Simulation summary

niobium tungsten molybdenum sulfide (NbWMo₂S₈) (P6̄m2); optB88-vdW (remark: doubtful: the cell and its end members may not have kept one structure); formation energy referenced to the P6̄m2 phases of WMoS₄ and NbMoS₄ 4.216 meV atom⁻¹
Sn4Si3GeO16 (Imm2), neutral Sn vacancy (site 3 of 4), 24-atom cell; WC; total spin magnetic moment of the cell 3.984 μB; maximum local spin moment 0.547 μB
cobalt nickel silicide (CoNi₃Si₈) (Pm3̄m), Si(Ni)⁰ defect, 24-atom simulation cell; PBEsol; mean outward relaxation of the nearest neighbours around the defect 0.082 Å; greatest distance moved by any host atom 0.082 Å
beta-trisilicon tetranitride (P6₃/m), O(N) defect (site 2 of 2), 3.12% O doping; LDA; computed largest eigenvalue gap in the neighborhood of the Fermi level 3.933 eV; computed HOMO-LUMO energy gap ΔEHL 0.000 eV; vs lab value: undoped Si3N4 (γ, spinel, Fd-3m): band gap 5.05 eV (direct)
BGaSb₂ (R3m); PET-OMAD-S (machine-learned potential); V/N 22.8 Å3/atom
tantalum niobium carbide (TaNbC₂) (C2/m), (100) surface, film thickness 11.1 Å; PET-OMat-S (machine-learned potential); surface energy γ 1.17 J/m²
Li₂VO₂F (lithium vanadium oxyfluoride) (C2/m), (110) surface, film thickness 7.9 Å; r2SCAN+D3(BJ); E_vac − E_CBM 2.55 eV
tetragonal zirconium oxide sulfide (P4/nmm); revPBE (remark: doubtful: it includes the strain energy of another functional's geometry); formation energy per atom -2.43 eV per atom
PtAuSn2 (P-3m1), (11-20) surface, 8.6 Å film; PBEsol (remark: doubtful: it includes the strain energy of another functional's geometry); surface energy γ 1.00 J/m²
vanadium aluminium carbide MAX phase; PBE; N(E) within ~0.4 eV of EF 0.566 states/eV per atom
Zr-Ir-Au-Sn compound Zr₂IrAuSn₂ (R3m), Ru(Ir) defect, on 1 of 4 sublattice sites; r2SCAN+rVV10; computed largest eigenvalue gap in the neighborhood of the Fermi level 1.312 eV; computed HOMO-LUMO energy gap ΔEHL 0.000 eV
HfZrO₄ (hafnium zirconate) (Pmmn), (100) surface, film thickness 5.4 Å; MACE-MPA-0 (machine-learned potential); surface energy γ 1.55 J/m²
Bi₂GeTe₄ (R3m), 2D form, 2 layers thick; rev-vdW-DF2 (remark: doubtful); vacuum work function 4.46 eV
GeN₄Si₂ (Imma), S(N) defect (next to 1 Ge and 3 Si), on 1 of 16 sublattice sites; PBE; computed largest eigenvalue gap in the neighborhood of the Fermi level 1.043 eV; computed HOMO-LUMO energy gap ΔEHL 0.000 eV
Ru-Ni-Al compound RuNiAl₂ (Fm3̄m), Mn(Ni) defect, on 1 of 8 sublattice sites; MS2; N(E) within ~0.4 eV of EF 0.358 states/eV per atom
Ir-Co-Cu-Al compound IrCoCu₂Al₄ (Cmm2), Ni(Co) defect, on 1 of 4 sublattice sites; RPBE (remark: doubtful: it includes the strain energy of another functional's geometry); substitution energy 0.20 eV
tetragonal zirconium(IV) oxide, (100) surface, film thickness 9.0 Å; PBEsol; E_vac − E_CBM 2.13 eV; vs lab value: ZrO2 (phase not stated): electron affinity 2.4 eV
Al₂AsP (R3m), (112̄0) surface, film thickness 7.9 Å; PBE+D3; E_vac − E_VBM 5.54 eV
NaCl (common salt), slab cut parallel to the (110) plane, thickness ~8 Å, Ag replacing the outermost Na atoms; HSE06@PBE; E_vac − E_CBM 4.03 eV
TaSn2S5Se, neutral Sn-on-S antisite (site 3 of 3) in a sheet, 36-atom cell; PBEsol; separation of the outermost nuclei along the surface normal 4.066 Å; mean outward relaxation of the nearest neighbours around the defect 0.662 Å; greatest distance moved by any host atom 1.149 Å
TaS₂ (tantalum disulphide) (R3̄m), 2D form, 4 layers thick; r2SCAN+rVV10; N(E) within ~0.2 eV of EF 0.510 states/eV per atom
cadmium zinc selenide (CdZn₄Se₅) (Cm); mBJ; computed largest eigenvalue gap in the neighborhood of the Fermi level 2.269 eV; computed HOMO-LUMO energy gap ΔEHL 2.269 eV; vs lab value: Cd0.2Zn0.8Se (alloy, zincblende, F-43m): band gap 2.37 eV (film, 300 K, spectroscopic ellipsometry)
Hf₃S₃SeTe₂, 2D form; HSE06; E_vac − E_VBM 5.44 eV
AgCu2Sn (P-6m2), (11-20) surface, 4.1 Å film; LDA; surface energy γ 1.07 J/m²